NaSn2 (C2/m): theory against experiment

Volume. Calculations give 29.55 Å³/atom with r²SCAN. In the lab it is 28.91 Å³/atom (150 K, diffraction).

Formation energy. Calculations give -0.179 eV/atom with GGA-PBEsol, -0.149 eV/atom with MACE-MPA-0 (machine-learned potential) and -0.192 eV/atom with r²SCAN. Experiment gives -62.75 kJ/mol, or -0.2168 eV/atom (formation enthalpy, 298 K, acid solution calorimetry).